Calculated properties

Crystal; Space group; System; Theory; Remark; Result; lab value
F5 Na1 O1 Rb2 Zr1; I4mm; -; r2SCAN; -; formation energy per atom -3.38 eV/atom; -
Br1 Cs1 F2; R-3m; under biaxial strain of -1.5% in the (0001) plane; HSE06; -; computed bandgap 4.74 eV; -
MgPtGa3; I4mm; -; PET-OMAD-S (machine-learned potential); -; lowest q = 0 optical phonon frequency ν_opt (minus sign if imaginary) 103.3 cm-1; -
Cl3 Cs1 Pb1; Cmcm; -; PET-OMat-S (machine-learned potential); -; V/N 35.7 A^3/atom; Cl3 Cs1 Pb1 (Pm-3m): volume 35.22 Å³/atom (diffraction)
Pd1 Rh1; R-3m; -; rSCAN; -; "ρ_0λ within the basal plane 4.218 10⁻¹⁶ Ω m²; (ρλ)_c 4.197 10⁻¹⁶ Ω m²"; -
As3 Hg2 P1; Pc; -; HISS; -; V/N 25.8 A^3/atom; -
Hg1 S2 Sn1; P6_3mc; -; r2SCAN+rVV10; -; formation energy per atom -0.28 eV/atom; -
Br4 K1 Pd1 Rb1; Pmmm; under 6 GPa pressure; vdW-DF2; -; lowest q = 0 optical phonon frequency ν_opt (minus sign if imaginary) 73.95 cm-1; -
Ga1 Sc2; I4/mmm; -; HSE06; -; elastic Debye temperature θ_D 398.3 K; -
Cs3 La2 S6 Sc1; Cm; -; r2SCAN; -; "one-third of the trace of the high-frequency dielectric tensor 4.685; isotropically averaged refractive index n(λ → ∞) 2.165"; -
Mg1 Se1 Te1 Zn1; R3m; under biaxial strain of +0.8% in the (0001) plane; HSE06; -; computed bandgap 2.48 eV; -
SmAg2In; I4/mmm; -; HSE06; -; net magnetic moment μ 0.00 μ_B/atom; -
half-Heusler TiRhBi; -; -; DD-RSH-CAM; -; computed bandgap 1.02 eV; -
Cu2 La1 Lu1 O2 Se2; P4mm; -; HSE06; -; "unit cell dimension a 3.944 Å; cell parameter along the c axis 8.821 Å; mass density 7.635 g/cm3; mean distance to the closest neighbouring atom 2.380 Å"; -
Ga1 Mn1; Pm-3m; -; WC; without LO-TO splitting; highest Γ-point phonon frequency 257 cm-1; -
Ir1 Pb1; P6_3/mmc; -; WC; -; electronic density of states near the Fermi level (within about 0.4 eV) 0.604 states/eV per atom; -
Ca4 F2 O3; C2/m; -; PBEsol+D3; -; V/N 14.8 A^3/atom; -
Cd6 S3 Se1 Te2; C2; -; PBEsol; -; formation energy per atom -0.52 eV/atom; -
Br1 F2 I1 Pd1 Rb2; Pm; -; SevenNet-0 (machine-learned potential); -; "G_VRH 5.15 GPa; E_VRH 13.48 GPa; highest Γ-point phonon frequency of the simulation cell 327.8 cm-1; enthalpy of mixing ΔH_mix from the Pmm2 end members Rb2PdF2Br2 and Rb2PdF2I2 -1.535 meV per atom; isotropic Poisson ratio (VRH) 0.308; longitudinal sound velocity v_l (polycrystalline) 2.139 km s⁻¹"; -
Pb4 Sn1 Te5; Immm; -; PET-OMat-S (machine-learned potential); -; lowest q = 0 optical phonon frequency ν_opt (minus sign if imaginary) -41.88 cm-1; -
Fr1 I2 K2 O1 Rb1; I4mm; -; r2SCAN+D3(BJ)-ATM; -; formation energy per atom -1.63 eV/atom; -
Cd3 Se2 Te1; P3m1; under biaxial strain of -1.5% in the (0001) plane; SevenNet-0 (machine-learned potential); -; V/N 31.5 A^3/atom; -
KBeN; Cmce; -; HSE06; -; computed lowest direct band-gap energy E_dir 2.701 eV; -
Al3PAs2; I-4m2; -0.8% biaxial strain in the (110) plane; PET-OMat-S+D3(BJ) (machine-learned potential); -; "energy difference ΔE with respect to the unstrained lattice 1.028 meV per atom; average in-plane stress (tensile positive) -0.936 GPa"; -
Ge1 Hf2 Sb3; P-4m2; -; PET-OMat-S (machine-learned potential); -; compression modulus 92 GPa; -
MgCd2HgTe4; Pm; at 2 GPa; PET-OMat-S (machine-learned potential); without LO-TO splitting; highest Γ-point phonon frequency 257 cm-1; -
Pb1 S2 Se2 Si1; C2; -; PBEsol; doubtful: the gap is so narrow that the bands may be inverted; hole conductivity effective mass (directional harmonic mean) 0.386 m_0; -
TaNbWMo; F-43m; -; HISS; -; computed bandgap 0.00 eV; -
Mo6 Nb1 Ti1; Amm2; -; PBEsol; without LO-TO splitting; highest Γ-point phonon frequency 295 cm-1; -
Cr1 Ni5; Cmmm; -; optB88-vdW; -; "electronic density of states near the Fermi level (within about 0.2 eV) 1.566 states/eV per atom; electron spin polarization in an energy window around E_F 32.90 %; maximum spin magnetic moment on a single atom 1.722 Bohr magnetons"; -
zircon-type YVO4; -; under 6 GPa pressure; rev-vdW-DF2; -; V/N 12.8 A^3/atom; YVO4 (I41/amd) at ambient pressure: volume 13.28 Å³/atom (diffraction)
ScAsO3; R3m; -; r2SCAN; -; "mass density 3.836 g/cm3; mean distance to the closest neighbouring atom 1.850 Å; unit cell dimension a 5.748 Å; cell parameter along the c axis 7.619 Å; average Sc-site bond length (6 nearest neighbors) 2.141 Å"; -